CsK<sub>2</sub>Br<sub>3</sub> in P-3m1, No. 164 by SevenNet-l3i5 (machine-learned potential) (remark: without LO-TO splitting) → highest Γ-point phonon frequency 121 1/cm
CaPdAg<sub>4</sub> in F-43m, No. 216, +0.5% biaxial strain parallel to (111) by SevenNet-l3i5 (machine-learned potential) (remark: without LO-TO splitting) → highest Γ-point phonon frequency 233 1/cm
ordered ZnS<sub>0.5</sub>Se<sub>0.5</sub> in P-4m2, No. 115, pressure: 1.5 GPa by MACE-MPA-0 (machine-learned potential) (remark: without LO-TO splitting) → highest Γ-point phonon frequency 307 1/cm
Ag2ZnSnS4 in I-42m, +1.5% biaxial strain in the (001) plane by HSE06 (remark: without LO-TO splitting) → highest Γ-point phonon frequency 336 1/cm
hexagonal gallium phosphide, +1% biaxial strain parallel to (11-20) by r2SCAN (remark: without LO-TO splitting) → highest Γ-point phonon frequency 365 1/cm [expt.: unstrained GaP (F-43m): highest zone-centre phonon 364.2 cm⁻¹ (far-infrared ellipsometry)]
HfWS2Te2 in P-6m2 by rVV10 (remark: without LO-TO splitting) → highest Γ-point phonon frequency 357 1/cm
WMoPtNi in Pmmm, No. 47 by PET-OMat-S (machine-learned potential) (remark: without LO-TO splitting) → highest Γ-point phonon frequency 204 1/cm
TlMgGaCl<sub>6</sub> in P312, No. 149 by r2SCAN (remark: without LO-TO splitting) → highest Γ-point phonon frequency 306 1/cm
RbMgH<sub>2</sub>F in P4/mmm, No. 123, uniaxially strained by +2.25% along [110] by SOGGA11 (remark: without LO-TO splitting) → highest Γ-point phonon frequency 798 1/cm
ZrCoSi<sub>2</sub> in R-3m, No. 166 by HSEsol (remark: without LO-TO splitting) → highest Γ-point phonon frequency 421 1/cm
SnPb<sub>2</sub>CGe<sub>2</sub> in I-4m2, No. 119 by HSE06 (remark: without LO-TO splitting) → highest Γ-point phonon frequency 434 1/cm
In<sub>2</sub>NAs in P-4m2, No. 115 by PET-OMAD-S (machine-learned potential) (remark: without LO-TO splitting) → highest Γ-point phonon frequency 466 1/cm
TaVGe in Imma by HSE06 (remark: without LO-TO splitting) → highest Γ-point phonon frequency 439 1/cm
CsNbI<sub>6</sub> in R-3m, No. 166 by r2SCAN+D3(BJ) (remark: without LO-TO splitting) → highest Γ-point phonon frequency 182 1/cm
lithium oxide in Fm-3m, No. 225, [001] axis strained by +4.5%, remaining dimensions unchanged by HSE06 (remark: without LO-TO splitting) → highest Γ-point phonon frequency 538 1/cm [expt.: unstrained Li2O (antifluorite, Fm-3m): highest zone-centre phonon 520 cm⁻¹ (powder, Raman spectroscopy)]
ordered Cd<sub>0.25</sub>Hg<sub>0.5</sub>Zn<sub>0.25</sub>S in Cm, No. 8, uniaxially strained by -1.5% along [100] by PET-OMat-S (machine-learned potential) (remark: without LO-TO splitting) → highest Γ-point phonon frequency 298 1/cm
Cd<sub>4</sub>Zn<sub>3</sub>S<sub>6</sub>Se in R3m, No. 160, -0.5% biaxial strain parallel to (0001) by SevenNet-l3i5 (machine-learned potential) (remark: without LO-TO splitting) → highest Γ-point phonon frequency 310 1/cm
zinc-blende gallium antimonide in F-43m, No. 216 by PBEsol (remark: without LO-TO splitting) → highest Γ-point phonon frequency 219 1/cm [expt.: highest zone-centre phonon 225.6 cm⁻¹ (zinc blende, Raman scattering)]
Hg<sub>3</sub>Zn<sub>4</sub>Se<sub>7</sub> in I-4m2, No. 119 by PBEsol (remark: without LO-TO splitting) → highest Γ-point phonon frequency 220 1/cm
CN in Pnnm, No. 58, uniaxially strained by -1% along [010] by optB88-vdW (remark: without LO-TO splitting) → highest Γ-point phonon frequency 1309 1/cm [expt.: unstrained CN (Pbca): highest zone-centre phonon 2340 cm⁻¹ (20 K, Raman spectroscopy)]
Ga<sub>3</sub>As<sub>2</sub>Sb in Cmc2<sub>1</sub>, No. 36 by PBEsol (remark: without LO-TO splitting) → highest Γ-point phonon frequency 256 1/cm
Ga<sub>3</sub>AlN<sub>3</sub>Sb in Amm2, No. 38 by PBEsol (remark: without LO-TO splitting) → highest Γ-point phonon frequency 529 1/cm
HfPtCu<sub>2</sub> in P4/mmm, No. 123 by BEEF-vdW (remark: without LO-TO splitting) → highest Γ-point phonon frequency 175 1/cm
Cs<sub>2</sub>Pd<sub>3</sub>Se<sub>4</sub> in Fmmm, No. 69 by HSE06 (remark: without LO-TO splitting) → highest Γ-point phonon frequency 251 1/cm